First-principles data

1. Pb5STe4 [I4/mmm], +2% biaxial strain in the (001) plane: PBEsol computed smallest valence-to-conduction band gap at the same k-point 0.411 eV
2. MoSTe [R3m, No. 160], +1.2% isotropic strain within the (0001) plane: PBE+D3(BJ) volume per atom 20.5 Å^3/atom
3. Co4HfTiGe4 [Cmmm]: MACE-MPA-0 (machine-learned potential) isotropic shear modulus μ (Hill approximation) 61.24 GPa, E_Hill 164.6 GPa, ν_VRH 0.344, longitudinal wave speed cL in a polycrystal 5.435 km s⁻¹, S-wave velocity of the polycrystalline material 2.652 km s⁻¹, θD^el 365.0 K
4. orthorhombic MgSiN2: LDA average electron effective mass 0.38 m_0
5. Al3NAs2 [I-4m2]: r2SCAN bulk modulus B 101 GPa
6. KNiS6I [P312, No. 149]: PBEsol heat of formation 0.08 eV/atom
7. CoNiCu [I4mm, No. 107]: LAK (remark: doubtful: it includes the strain energy of another functional's geometry) heat of formation 0.08 eV/atom
8. In4P2AsSb [P-42m, No. 111]: PBE computed bandgap 0.00 eV
9. CuAu-ordered InGaSb2: PET-OMAD-S (machine-learned potential) bulk modulus B 43 GPa
10. A-type Y2O3 [P-3m1], +3% biaxial strain in the (11-20) plane: PBEsol out-of-plane strain normal to (11-20) -2.692 %
11. GaAl2N3 [P3m1, No. 156]: PBEsol computed smallest valence-to-conduction band gap at the same k-point 3.064 eV; vs measured: GaAl2N3 (alloy, P63mc): band gap = 4.87 eV (film, optical transmittance and reflectance)
12. AlCu2GaO4 [P-3m1, No. 164]: MACE-MPA-0 (machine-learned potential) isotropic shear modulus μ (Hill approximation) 64.24 GPa, E_Hill 168.8 GPa, elastic modulus C11 232.9 GPa, elastic modulus C12 79.46 GPa, elastic modulus C13 86.83 GPa, elastic modulus C33 445.0 GPa
13. InGaPSb [Pmm2, No. 25], using the InGaAsSb cell parameters: PBEsol softest optical mode frequency at q = 0 (negative if unstable) 60.47 cm⁻¹
14. WMoS4 [P-6m2, No. 187]: LDA volume per atom 16.9 Å^3/atom
15. CdZnS2 [P3m1, No. 156]: PBEsol (remark: without LO-TO splitting) highest-frequency Γ mode without LO–TO splitting 324 cm⁻¹
16. TaNbO4 [Pmmm], -0.5% uniaxial strain along [010]: rev-vdW-DF2 DOS near EF (about ±0.4 eV) 0.422 states/eV per atom
17. InGaZnO4 [R3m, No. 160]: revPBE computed smallest valence-to-conduction band gap at the same k-point 1.471 eV; vs measured: InGaZnO4 (R-3m): band gap = 3.5 eV (single crystal)
18. YScSi2O7 [C2/c, No. 15], ordered C2 structure with 33% unlike-atom pairs: PBEsol average electron effective mass 2.47 m_0
19. MnFe3 [P4/mmm, No. 123], -1% isotropic strain within the (110) plane: LDA net spin moment 1.78 Bohr magnetons per atom
20. AgCu4Al5 [C2/m, No. 12]: LDA DOS near EF (about ±0.2 eV) 0.222 states/eV per atom
21. SrSnO2 [P4mm, No. 99]: rev-vdW-DF2 D_calc 5.842 g/cc, mean nearest-neighbor separation 2.289 Å, unit-cell parameter a 4.189 Å, cell parameter along the c axis 3.860 Å, average distance from the Sr site to its 4 nearest neighbors 2.494 Å
22. WVS4 [P-6m2]: SCAN net spin moment 0.16 Bohr magnetons per atom
23. AgSbTe2 [P42/mmc, No. 131]: MACE-MPA-0 (machine-learned potential) heat of formation 0.00 eV/atom; vs measured: AgSbTe2 (Fm-3m): formation enthalpy = -44.5 kJ/mol (298 K, EMF)
24. Pb2ZrHfO6 [P4mm, No. 99]: PBEsol average electron effective mass 0.32 m_0